First-principles data

r2SCAN gives ZnInGaTeS3 (space group P1) a volume per atom of 25.0 Å³/atom.
r2SCAN predicts that In3AlN3Sb (space group Cm) has a volume per atom of 17.7 Å³/atom.
MS2 gives CsCl-type RhZr a volume per atom of 17.5 Å³/atom. Experiment gives it a volume of 17.89 Å³/atom (diffraction).
PET-OMAD-S+D3(BJ) (machine-learned potential) predicts that Cd2ZnSTe2 (space group I-4m2) has a volume per atom of 27.8 Å³/atom.
HSE06 predicts that Sc2GaN3 (space group I4/mmm) (-1% (001) biaxial strain) has a volume per atom of 10.7 Å³/atom.
PET-MAD-S 1.6 (machine-learned potential) gives ZnSnF6 (space group Fm-3m) a volume per atom of 15.7 Å³/atom. In experiments on ZnSnF6 (R-3), the volume is 13.55 Å³/atom (diffraction).
LDA gives MgSbSeSI (space group C2/m) a volume per atom of 24.7 Å³/atom.
PBEsol gives Rb2LiAlH6 (space group P-3m1) a volume per atom of 14.1 Å³/atom.
MACE-MPA-0 (machine-learned potential) gives Co2CuSn (space group P4/mmm) a volume per atom of 13.1 Å³/atom.
LAK gives InGeSb2 (space group R-3m) a volume per atom of 28.1 Å³/atom.
HSE06 predicts that ZnSe (space group R3m) (-1% (0001) biaxial strain) has a volume per atom of 22.8 Å³/atom. Experiment gives unstrained ZnSe (F-43m) a volume of 22.55 Å³/atom (diffraction).
PBEsol gives InAlPSb (space group P3m1) a volume per atom of 27.1 Å³/atom.
MS0 gives InAlSb2 (space group P-4m2) a volume per atom of 32.2 Å³/atom.
r2SCAN+SOC gives In3GaP3Sb (space group R3m) (uniaxial [1-100] strain of -3%) a volume per atom of 26.1 Å³/atom.
HSE06+D3(BJ) predicts that InSb (space group P4/nmm) has a volume per atom of 26.5 Å³/atom. Experiment gives InSb (F-43m) a volume of 33.98 Å³/atom (diffraction).
PBEsol predicts that LaCu2Si (space group R-3m) has a volume per atom of 18.0 Å³/atom.
HSE06 gives L21 NbRu2Al (+1% (001) biaxial strain) a volume per atom of 14.6 Å³/atom. Measurements on unstrained NbRu2Al (Fm-3m) find a volume of 14.43 Å³/atom (diffraction).
LDA predicts that GeSi2 (space group Imma) (-1% uniaxial strain along [010]) has a volume per atom of 20.4 Å³/atom.
HSEsol predicts that Fe4Pd6ZnAg (space group I4/mmm) has a volume per atom of 14.0 Å³/atom.
PBEsol gives AsTe (space group I4/mmm) a volume per atom of 26.5 Å³/atom.
WC gives chalcopyrite AgAlS2 a volume per atom of 20.8 Å³/atom. In the lab, it shows a volume of 20.80 Å³/atom (diffraction).
r2SCAN gives Ba (space group Cmcm) a volume per atom of 64.5 Å³/atom. Experimentally, Ba (Im-3m) has a volume of 62.50 Å³/atom (5 K, diffraction).
PET-MAD-S 1.6 (machine-learned potential) gives CuHgAs (space group P63mc) a volume per atom of 21.5 Å³/atom.
MACE-MPA-0 (machine-learned potential) gives TaCo3 (space group Fmmm) a volume per atom of 12.3 Å³/atom. When TaCo3 (Pm-3m) is measured, the volume is 12.36 Å³/atom (diffraction).